Calculated properties

PET-OMat-S+D3(BJ) (machine-learned potential) gives ordered ScOBr0.5I0.5 in #99 an atomic volume of 19.2 Å3/atom.
DFT-LDA predicts that aluminium antimonide (AlSb) in #194 has an atomic volume of 22.5 Å3/atom. In the lab, AlSb (F-43m) shows a volume of 28.86 Å³/atom (diffraction).
HSE gives Sn2AgSb in #166 a calculated E_gap of 0.00 eV.
HSEsol predicts that K2AsBr5 in #5 has a calculated direct band gap of 2.863 eV.
DD-r²SCANH predicts that H8N2IBr in P4mm has a calculated E_gap of 6.41 eV.
r²SCAN gives famatinite-type Cu3AsSe4 (applied [110]–[001] shear of +4.5%) a lowest zone-centre optic mode frequency (negative when imaginary) of 61.99 cm-1.
GGA-PBEsol gives sodium tetraiodoindate (NaInI4) in #82 (remark: doubtful: it relaxed to a cell whose proportions differ from the given one's by over 8%) an elastic constant C44 of 1.62 GPa.
EAM (force field) gives ordered AlW0.5Mo0.5 in #225 an atomic volume of 16.3 Å3/atom.
DFT-LDA predicts that PtPd2V in #123 has an atomic volume of 13.9 Å3/atom.
PET-OMAD-S (machine-learned potential) gives ordered Sr0.5Ca0.5AuP in #164 a formation energy from the elements of -0.94 eV/atom.
GGA-PBEsol gives In2O3 in Pbcn (+1.5% biaxial strain in the (001) plane) an atomic volume of 12.5 Å3/atom. Measurements on unstrained In2O3 (R-3c) find a volume of 12.61 Å³/atom (diffraction).
DFT-LDA gives CuYSe2 in #166 a lowest zone-centre optic mode frequency (negative when imaginary) of 51.94 cm-1.
r²SCAN gives InVO2 in #166 a lowest zone-centre optic mode frequency (negative when imaginary) of 62.16 cm-1.
r²SCAN predicts that Al3Ru2Mg in #123 has a phonon-limited basal-plane resistivity at 300 K of 6.900 micro-ohm cm, an e-ph resistivity at 300 K (I ∥ c) of 13.89 micro-ohm cm, an EPC constant λ of 0.155 and a 300 K electron mean free path of 23.85 nm.
r²SCAN gives Co3Mn in #221 a formation energy from the elements of 0.00 eV/atom.
GGA-PBEsol predicts that MoW2TaP4 in #156 has an elastic constant C33 of 501.3 GPa, an elastic constant C44 of 198.3 GPa, a VRH Poisson's ratio of 0.254, a speed of sound (longitudinal, polycrystalline) of 6.261 km/s, a S-wave velocity of the polycrystalline material of 3.598 km/s and a Debye temperature (elastic) of 487.8 K.
r²SCAN gives Mg2RaSe3 in #71 an atomic volume of 27.3 Å3/atom.
B3PW91 predicts that Bi2Sn2O7 in C2/m has a calculated direct band gap of 3.377 eV.
vdW-DF3-opt2 predicts that Hf2WS5Te in #156 has a formation energy from the elements of -1.12 eV/atom.
HSE predicts that VW3 in #225 has a density of states within about 0.4 eV of the Fermi energy of 0.342 states/eV per atom.
PET-OMat-S (machine-learned potential) predicts that In2Pd2Co in #156 (remark: without LO-TO splitting) has a highest optical phonon frequency at Γ of 194 cm-1.
HSE predicts that InHg2CuTe4 in #8 has a calculated E_gap of 0.43 eV.
vdW-DF3-opt2 gives In4Al2As3P3 in P3m1 (remark: doubtful: it includes the strain energy of another functional's geometry) a formation energy from the elements of -0.29 eV/atom.
HSE gives ordered Mg0.25Cd0.5Zn0.25S in #111 a calculated E_gap of 2.86 eV.